{"formula": "Li2BrCl", "sg": "Imma", "xc": "r2SCAN", "density [g/cm³]": 2.912, "mean distance to the nearest neighbour [Å]": 2.616, "lattice constant a [Å]": 7.467, "lattice constant b [Å]": 10.57, "lattice constant c [Å]": 7.468}
{"formula": "Co2PtPd", "sg": "Pmmm", "case": "FM", "xc": "r2SCAN", "net moment [μB/atom]": 1.21}
{"formula": "TiW", "sg": "Pm-3m", "xc": "PBEsol", "remark": "without LO-TO splitting", "top optical phonon [cm-1]": 249}
{"formula": "KCaCO3F", "sg": "P-6m2", "case": "-3.6% (0001) biaxial strain, out-of-plane dimension fixed", "xc": "PBEsol", "static permittivity": 6.6}
{"formula": "YNi3", "sg": "Pm-3m", "xc": "PBEsol", "energy of formation [eV/atom]": -0.22}
{"formula": "hexagonal zinc sulphide", "case": "uniaxial [11-20] strain of +2.4%", "experiment": "unstrained ZnS (P63mc): band gap = 3.87 eV", "xc": "LDA", "computed band gap [eV]": 2.43}
{"formula": "Cu2InGaO4", "sg": "P-3m1", "case": "uniaxial [1-100] strain of -2.4%", "xc": "HSE06", "computed band gap [eV]": 1.85}
{"formula": "LuScO2Br2", "sg": "P4mm", "xc": "SevenNet-l3i5+D3(BJ) (machine-learned potential)", "energy of formation [eV/atom]": -3.00}
{"formula": "SnGe6C", "sg": "P3m1", "case": "+1% uniaxial strain along [0001]", "xc": "r2SCAN", "density of states within about 0.2 eV of the Fermi level [states/eV per atom]": 0.045, "energy relative to the unstrained cell [meV/atom]": 1.110, "uniaxial stress, positive in tension [GPa]": 1.778}
{"formula": "WMo3", "sg": "Cmmm", "xc": "PBEsol", "volume [Å³/atom]": 15.5}
{"formula": "AgScO2", "sg": "P4/mmm", "xc": "PBE+D3(BJ)", "volume [Å³/atom]": 14.0}
{"formula": "SnGe3", "sg": "P-6m2", "case": "+2% (0001) biaxial strain, out-of-plane dimension fixed", "xc": "r2SCAN", "mean distance to the nearest neighbour [Å]": 2.519, "shortest distance from Sn to its first shell of neighbours [Å]": 2.629, "longest distance from Sn to its first shell of neighbours [Å]": 2.863}
{"formula": "Si2CGe", "sg": "Pmn21", "xc": "PBE", "density of states within about 0.2 eV of the Fermi level [states/eV per atom]": 0.108}
{"formula": "bismuth scandate", "sg": "R3m", "case": "external pressure of 2.5 GPa", "experiment": "BiScO3 (C2) at ambient pressure: volume = 13.73 Å³/atom (diffraction)", "xc": "PBEsol", "volume [Å³/atom]": 14.1}
{"formula": "HfTiNbN3", "sg": "P3m1", "xc": "PBE", "density of states within about 0.2 eV of the Fermi level [states/eV per atom]": 0.375}
{"formula": "Al3GaB2N6", "sg": "P1", "xc": "MS2", "computed smallest direct gap [eV]": 4.778}